DFT results

NiMnTe (P4/nmm) / the learned potential PET-OMATPES, at its own relaxed structure and not DFT's / volume after relaxation with a machine learning potential: 17.67 Å³/atom / E_f (MLIP energies, MLIP-relaxed geometries): -0.249 eV atom⁻¹ / machine-learned force field energy above the hull of competing phases at MLFF-optimised geometries: 178 meV/atom
rhombohedral Tl15Mn2S3 (R-3m, #166) / the learned potential PET-OMATPES, at its own relaxed structure and not DFT's / volume after relaxation with a machine learning potential: 27.61 Å³/atom / E_f (MLIP energies, MLIP-relaxed geometries): -0.259 eV atom⁻¹ / machine-learned force field energy above the hull of competing phases at MLFF-optimised geometries: 22 meV/atom
orthorhombic PtScGe (Pnma, #62) / the learned potential PET-MAD, at its own relaxed structure and not DFT's / volume after relaxation with a machine learning potential: 17.49 Å³/atom / E_f (MLIP energies, MLIP-relaxed geometries): -1.135 eV atom⁻¹ / machine-learned force field energy above the hull of competing phases at MLFF-optimised geometries: 32 meV/atom
orthorhombic TaThBO6 (Cmcm, #63) / the learned potential PET-MAD, at its own relaxed structure and not DFT's / volume after relaxation with a machine learning potential: 13.19 Å³/atom / E_f (MLIP energies, MLIP-relaxed geometries): -3.249 eV atom⁻¹ / machine-learned force field energy above the hull of competing phases at MLFF-optimised geometries: 96 meV/atom
tetragonal CuKClF2 (I4/mcm, #140) / the learned potential PET-MAD, at its own relaxed structure and not DFT's / volume after relaxation with a machine learning potential: 16.95 Å³/atom / E_f (MLIP energies, MLIP-relaxed geometries): -1.940 eV atom⁻¹ / machine-learned force field energy above the hull of competing phases at MLFF-optimised geometries: 72 meV/atom
orthorhombic Fe2Tl7F11 (Cmmm, #65) / the learned potential PET-OMATPES, at its own relaxed structure and not DFT's / volume after relaxation with a machine learning potential: 18.74 Å³/atom / E_f (MLIP energies, MLIP-relaxed geometries): -2.004 eV atom⁻¹ / machine-learned force field energy above the hull of competing phases at MLFF-optimised geometries: 54 meV/atom
orthorhombic RhPdCs2O4 (Amm2, #38) / the learned potential PET-MAD, at its own relaxed structure and not DFT's / volume after relaxation with a machine learning potential: 24.04 Å³/atom / E_f (MLIP energies, MLIP-relaxed geometries): -0.989 eV atom⁻¹ / machine-learned force field energy above the hull of competing phases at MLFF-optimised geometries: 169 meV/atom
rhombohedral Zn2Cu4Nd2As5 (R-3m, #166) / the learned potential PET-OMat, at its own relaxed structure and not DFT's / volume after relaxation with a machine learning potential: 20.31 Å³/atom / E_f (MLIP energies, MLIP-relaxed geometries): -0.475 eV atom⁻¹ / machine-learned force field energy above the hull of competing phases at MLFF-optimised geometries: 71 meV/atom
trigonal VTi2AgSe6 (P312, #149) / the learned potential PET-OMATPES, at its own relaxed structure and not DFT's / volume after relaxation with a machine learning potential: 22.33 Å³/atom / E_f (MLIP energies, MLIP-relaxed geometries): -1.032 eV atom⁻¹ / machine-learned force field energy above the hull of competing phases at MLFF-optimised geometries: 12 meV/atom
CaLa3Tc4O12 (P-42m) / the learned potential PET-MAD, at its own relaxed structure and not DFT's / volume after relaxation with a machine learning potential: 12.32 Å³/atom / E_f (MLIP energies, MLIP-relaxed geometries): -2.423 eV atom⁻¹ / machine-learned force field energy above the hull of competing phases at MLFF-optimised geometries: 129 meV/atom
monoclinic Co2CuF6 (C2/m, #12) / the learned potential PET-OMATPES, at its own relaxed structure and not DFT's / volume after relaxation with a machine learning potential: 11.16 Å³/atom / E_f (MLIP energies, MLIP-relaxed geometries): -2.080 eV atom⁻¹ / machine-learned force field energy above the hull of competing phases at MLFF-optimised geometries: 32 meV/atom
rhombohedral UO3H3Br (R3m, #160) / the learned potential PET-OMATPES, at its own relaxed structure and not DFT's / volume after relaxation with a machine learning potential: 12.08 Å³/atom / E_f (MLIP energies, MLIP-relaxed geometries): -1.804 eV atom⁻¹ / machine-learned force field energy above the hull of competing phases at MLFF-optimised geometries: 91 meV/atom
rhombohedral CuCs2C2N4 (R-3m, #166) / the learned potential PET-MAD, at its own relaxed structure and not DFT's / volume after relaxation with a machine learning potential: 20.34 Å³/atom / E_f (MLIP energies, MLIP-relaxed geometries): -0.083 eV atom⁻¹ / machine-learned force field energy above the hull of competing phases at MLFF-optimised geometries: 241 meV/atom
rhombohedral Al7Pt6Si2 (R-3, #148) / the learned potential PET-MAD, at its own relaxed structure and not DFT's / volume after relaxation with a machine learning potential: 15.79 Å³/atom / E_f (MLIP energies, MLIP-relaxed geometries): -0.924 eV atom⁻¹ / machine-learned force field energy above the hull of competing phases at MLFF-optimised geometries: 50 meV/atom
tetragonal Ga2PtTi2 (I4/mmm, #139) / the learned potential PET-MAD, at its own relaxed structure and not DFT's / volume after relaxation with a machine learning potential: 15.71 Å³/atom / E_f (MLIP energies, MLIP-relaxed geometries): -0.490 eV atom⁻¹ / machine-learned force field energy above the hull of competing phases at MLFF-optimised geometries: 274 meV/atom
triclinic S2Cl6O (P1, #1) / the learned potential PET-MAD, at its own relaxed structure and not DFT's / volume after relaxation with a machine learning potential: 29.43 Å³/atom / E_f (MLIP energies, MLIP-relaxed geometries): -0.413 eV atom⁻¹ / machine-learned force field energy above the hull of competing phases at MLFF-optimised geometries: 22 meV/atom
cubic Sn4Pa3 (I-43d, #220) / the learned potential PET-MAD, at its own relaxed structure and not DFT's / volume after relaxation with a machine learning potential: 27.37 Å³/atom / E_f (MLIP energies, MLIP-relaxed geometries): -0.285 eV atom⁻¹ / machine-learned force field energy above the hull of competing phases at MLFF-optimised geometries: 162 meV/atom
orthorhombic NiHfTbSb4 (Pmm2, #25) / the learned potential PET-OMat, at its own relaxed structure and not DFT's / volume after relaxation with a machine learning potential: 23.60 Å³/atom / E_f (MLIP energies, MLIP-relaxed geometries): -0.545 eV atom⁻¹ / machine-learned force field energy above the hull of competing phases at MLFF-optimised geometries: 52 meV/atom
trigonal Be2ScC2 (P-3m1, #164) / the learned potential PET-MAD, at its own relaxed structure and not DFT's / volume after relaxation with a machine learning potential: 9.14 Å³/atom / E_f (MLIP energies, MLIP-relaxed geometries): -0.336 eV atom⁻¹ / machine-learned force field energy above the hull of competing phases at MLFF-optimised geometries: 121 meV/atom
rhombohedral AgLi (R-3m, #166) / the learned potential PET-MAD, at its own relaxed structure and not DFT's / volume after relaxation with a machine learning potential: 16.05 Å³/atom / E_f (MLIP energies, MLIP-relaxed geometries): -0.131 eV atom⁻¹ / machine-learned force field energy above the hull of competing phases at MLFF-optimised geometries: 40 meV/atom [experiment: AgLi (Pm-3m): volume 15.90 Å³/atom (diffraction)]
hexagonal PdLiAs (P6_3/mmc, #194) / the learned potential PET-MAD, at its own relaxed structure and not DFT's / volume after relaxation with a machine learning potential: 15.12 Å³/atom / E_f (MLIP energies, MLIP-relaxed geometries): -0.572 eV atom⁻¹ / machine-learned force field energy above the hull of competing phases at MLFF-optimised geometries: 57 meV/atom
KCu3S2 (P-3m1) / the learned potential PET-MAD, at its own relaxed structure and not DFT's / volume after relaxation with a machine learning potential: 22.90 Å³/atom / E_f (MLIP energies, MLIP-relaxed geometries): -0.598 eV atom⁻¹ / machine-learned force field energy above the hull of competing phases at MLFF-optimised geometries: -10 meV/atom [experiment: KCu3S2 (C2/m): volume 18.23 Å³/atom (diffraction)]
orthorhombic GaSmSb2 (C222_1, #20) / the learned potential PET-OMat, at its own relaxed structure and not DFT's / volume after relaxation with a machine learning potential: 26.62 Å³/atom / E_f (MLIP energies, MLIP-relaxed geometries): -0.624 eV atom⁻¹ / machine-learned force field energy above the hull of competing phases at MLFF-optimised geometries: 32 meV/atom [experiment: volume 25.77 Å³/atom (295 K, diffraction)]
LiNiCuSi (F-43m) / the learned potential PET-OMATPES, at its own relaxed structure and not DFT's / volume after relaxation with a machine learning potential: 10.88 Å³/atom / E_f (MLIP energies, MLIP-relaxed geometries): -0.341 eV atom⁻¹ / machine-learned force field energy above the hull of competing phases at MLFF-optimised geometries: 14 meV/atom
Pb2PO4I (Pc) / the learned potential PET-MAD, at its own relaxed structure and not DFT's / volume after relaxation with a machine learning potential: 19.30 Å³/atom / E_f (MLIP energies, MLIP-relaxed geometries): -1.789 eV atom⁻¹ / machine-learned force field energy above the hull of competing phases at MLFF-optimised geometries: 54 meV/atom
cubic Au3CaCs (Pm-3m, #221) / the learned potential PET-MAD, at its own relaxed structure and not DFT's / volume after relaxation with a machine learning potential: 35.64 Å³/atom / E_f (MLIP energies, MLIP-relaxed geometries): -0.229 eV atom⁻¹ / machine-learned force field energy above the hull of competing phases at MLFF-optimised geometries: 364 meV/atom
Li2Co2P3O11 (Cm) / the learned potential PET-OMATPES, at its own relaxed structure and not DFT's / volume after relaxation with a machine learning potential: 10.25 Å³/atom / E_f (MLIP energies, MLIP-relaxed geometries): -2.142 eV atom⁻¹ / machine-learned force field energy above the hull of competing phases at MLFF-optimised geometries: 28 meV/atom
YFeAsN (P4/nmm) / the learned potential PET-OMATPES, at its own relaxed structure and not DFT's / volume after relaxation with a machine learning potential: 17.00 Å³/atom / E_f (MLIP energies, MLIP-relaxed geometries): -0.680 eV atom⁻¹ / machine-learned force field energy above the hull of competing phases at MLFF-optimised geometries: 366 meV/atom
tetragonal WTi2 (I4/mmm, #139) / the learned potential PET-MAD, at its own relaxed structure and not DFT's / volume after relaxation with a machine learning potential: 16.68 Å³/atom / E_f (MLIP energies, MLIP-relaxed geometries): 0.033 eV atom⁻¹ / machine-learned force field energy above the hull of competing phases at MLFF-optimised geometries: 89 meV/atom
tetragonal U2TlO6 (P4/mmm, #123) / the learned potential PET-OMATPES, at its own relaxed structure and not DFT's / volume after relaxation with a machine learning potential: 16.88 Å³/atom / E_f (MLIP energies, MLIP-relaxed geometries): -2.981 eV atom⁻¹ / machine-learned force field energy above the hull of competing phases at MLFF-optimised geometries: 47 meV/atom
rhombohedral Pt3TbGe4 (R-3m, #166) / the learned potential PET-OMat, at its own relaxed structure and not DFT's / volume after relaxation with a machine learning potential: 19.06 Å³/atom / E_f (MLIP energies, MLIP-relaxed geometries): -0.611 eV atom⁻¹ / machine-learned force field energy above the hull of competing phases at MLFF-optimised geometries: 76 meV/atom
orthorhombic Fe4PbO2F10 (Amm2, #38) / the learned potential PET-OMATPES, at its own relaxed structure and not DFT's / volume after relaxation with a machine learning potential: 13.95 Å³/atom / E_f (MLIP energies, MLIP-relaxed geometries): -2.303 eV atom⁻¹ / machine-learned force field energy above the hull of competing phases at MLFF-optimised geometries: 59 meV/atom